Computed values

MnFe2Pd4Ni5 [Pmm2] by MACE-MPA-0 (machine-learned potential) -> bulk modulus B 173 GPa
GeTiO3 [R-3] by hybrid DFT (HSE06) -> calculated direct band gap 2.513 eV
In3YN4 [#65] by PET-MAD-S 1.6 (machine-learned potential) -> formation energy per atom -0.47 eV/atom
Ag4Pt4CoFe3 [#25] by DFT (r2SCAN) -> D(E) averaged from about 0.4 eV below to about 0.4 eV above EF 0.597 states/eV per atom, electron spin polarization in an energy window around EF -59.34 %, largest on-site spin moment 3.414 μ_B
In6PAs5 [#156] by DFT-PBEsol -> formation energy per atom -0.19 eV/atom
V3Zr2N5 [#166], at the lattice parameters of Zr2Nb3N5 by DFT-PBEsol (remark: doubtful) -> D(E) averaged from about 0.2 eV below to about 0.2 eV above EF 0.910 states/eV per atom, electron spin polarization in an energy window around EF 18.33 %, largest on-site spin moment 1.069 μ_B
FeBr3 [#148] by DFT (LDA) -> atomic volume 24.6 Å³ per atom
HfSiC2 [P3m1] by DFT-PBEsol -> hole effective mass (harmonic mean over directions) 0.744 m0
WSSe, sheet, +3% uniaxial strain in its plane, at right angles to a shortest lattice vector by Stillinger-Weber (force field) (remark: without LO-TO splitting) -> highest phonon wavenumber at q = 0 (without LO–TO splitting) 459 cm^-1
HfZrCo6B [P4mm] by SevenNet-0 (machine-learned potential) (remark: doubtful: it relaxed to a cell whose proportions differ from the given one's by over 8%) -> formation energy per atom -0.35 eV/atom
Al3Cu [#194] by DFT-PBEsol (remark: doubtful) -> D(E) averaged from about 0.2 eV below to about 0.2 eV above EF 0.390 states/eV per atom
Ga3AsSb2 [Imm2] by DFT (r2SCAN) -> calculated direct band gap 0.312 eV
Tl2Li4CSe [#166] by DFT-PBE -> D(E) averaged from about 0.2 eV below to about 0.2 eV above EF 0.273 states/eV per atom
GeBi2Te4 [#166], ε_biax = +2% in the (0001) plane by DFT (LDA) -> hole effective mass (harmonic mean over directions) 0.048 m0, E(ε) − E(0) 5.871 meV per atom, average in-plane stress (tensile positive) 1.471 GPa
GaSe, 2D sheet by DFT (r2SCAN) -> calculated direct band gap 2.567 eV
SnSr2S4 [#40], ε_biax = -2.4% in the (010) plane by MACE-MPA-0 (machine-learned potential) -> atomic volume 26.8 Å³ per atom; vs measured: unstrained SnSr2S4 (Ama2): volume 26.61 Å³/atom (diffraction)